Task: estimate the N12 result for Sr3MnN3 [Cmcm].
Answer: magnetic moment 0.00 μB/atom

Q: What does PBEsol+SOC give for CaNiO$_2$ [No. 123] (under 8 GPa) (remark: doubtful)?
A: The largest spin moment on one atom is 0.323 μB.

Task: estimate the PET-OMat-S (machine-learned potential) result for Hf$_2$Ir$_3$Ni$_4$ [No. 12].
Answer: shear modulus (Hill average) 91.59 GPa, Young's modulus (Hill average) 240.8 GPa, Poisson's ratio (Hill average) 0.315, longitudinal speed of sound in a polycrystal 4.803 km/s, transverse speed of sound in a polycrystal 2.498 km/s and elastic Debye temperature 339.8 K

Task: estimate the r2SCAN result for Fe$_2$GaC [No. 194] (remark: not the ground state).
Answer: formation energy 0.11 eV/atom

Q: What does r2SCAN+rVV10 give for Hf$_2$GeAs$_3$ [No. 115]?
A: The volume is 18.4 Å³/atom.

Q: What does PBEsol give for Ba$_5$Mg [No. 12]?
A: The lowest optical phonon at the zone centre (negative if imaginary) is 34.44 cm⁻¹.

Task: estimate the PET-OMat-S (machine-learned potential) result for LiYbAg$_2$P$_2$ [No. 164] (remark: without LO-TO splitting).
Answer: highest zone-center phonon 325 cm-1

Q: What does r2SCAN give for manganese silicon telluride [No. 163] (remark: not the ground state)?
A: The largest spin moment on one atom is 4.443 μB.
As measured, it has an ordered moment of 4.2 μB (single crystal, for Mn, 4 K, single-crystal neutron diffraction).

Task: estimate the HSE06 result for beta-SrGeP$_2$O$_8$ ((001) in-plane biaxial strain of +1.2%).
Answer: onset of strong absorption (10 per μm) 7.430 eV, reflectance at 589 nm 5.807 %, refractive index at 589 nm 1.635, extinction coefficient at 589 nm 0.000, refractive index at 193 nm 1.812 and extinction coefficient at 193 nm 0.000

Q: What does r2SCAN give for W$_2$CoPtSi$_2$ [No. 166]?
A: The density of states within about 0.2 eV of the Fermi level is 0.739 states/eV per atom.

Task: estimate the HSE06 result for BaMgAg$_2$Nb$_2$O$_8$ [No. 147].
Answer: electron effective mass 0.56 m_e

Task: estimate the r2SCAN result for Pb$_3$Mg$_2$S$_5$ [No. 139].
Answer: electron effective mass 0.22 m_e

Task: estimate the PBEsol result for CsBH$_2$F$_2$ [No. 115] (Pmm2 ordering, 0% unlike pairs).
Answer: volume 17.5 Å³/atom

Task: estimate the HISS result for K3Rb2AuO2Te [P-4m2].
Answer: calculated smallest direct gap 2.970 eV and hole mass (harmonic mean over directions) 1.602 m_e

Task: estimate the r2SCAN result for Ta$_8$Pb [No. 139].
Answer: density of states within about 0.2 eV of the Fermi level 0.950 states/eV per atom

Task: estimate the PBEsol result for Nb$_5$Te$_4$ [No. 87] ((001) in-plane biaxial strain of -0.5%).
Answer: volume 21.1 Å³/atom
As measured, unstrained Nb5Te4 (I4/m) has a volume of 21.63 Å³/atom (diffraction).

Q: What does HSE06+D3 give for P [R-3m] (+2.4% uniaxial strain along [0001])?
A: The calculated band gap is 3.78 eV.
In the lab, unstrained P (black phosphorus (orthorhombic), Cmce) shows a band gap of 0.33 eV (4.4 K, scanning tunneling spectroscopy).

Q: What does rVV10 give for C$_5$H$_{10}$N$_2$O$_7$P$_2$ [No. 2] (under 4 GPa)?
A: The volume is 8.1 Å³/atom.
Experiment gives C5H10N2O7P2 (P-1) at ambient pressure a volume of 9.14 Å³/atom (298 K, diffraction).

Task: estimate the HISS result for Lu$_3$Bi$_3$Al$_2$N [No. 42] (remark: doubtful: it relaxed to a cell whose proportions differ from the given one's by over 8%).
Answer: density of states within about 0.2 eV of the Fermi level 0.172 states/eV per atom

Task: estimate the MACE-MPA-0 (machine-learned potential) result for UPd5Al2 [I4/mmm, #139] ((110) biaxial strain, ε = +1.5%).
Answer: energy relative to the unstrained cell 3.172 meV/atom and mean in-plane stress, positive in tension 2.174 GPa

Task: estimate the rVV10 result for C$_{14}$H$_{16}$N$_2$S$_6$ [No. 2] (under 4 GPa) (remark: doubtful: the cell isn't fully relaxed).
Answer: hole mass (harmonic mean over directions) 1.322 m_e

Task: estimate the HSE06+D3 result for Kr [Fm-3m].
Answer: lattice constant a 6.020 Å, density 2.551 g/cm³, mean distance to the nearest neighbour 4.257 Å and shortest distance from Kr to another atom 4.257 Å
Experimentally, it has a = 5.71 Å (fcc). Experimentally, Kr (fcc, Fm-3m) has a density of 3.09 g/cm³.

Task: estimate the PBEsol result for CsCuAs [No. 12] ((100) in-plane biaxial strain of -1%) (remark: doubtful: the k-mesh, or the interpolation on it, may be too coarse).
Answer: energy relative to the unstrained cell 1.276 meV/atom and mean in-plane stress, positive in tension -0.586 GPa

Task: estimate the PBEsol result for Y$_2$Ga$_2$Ge$_2$N [No. 139].
Answer: volume 18.4 Å³/atom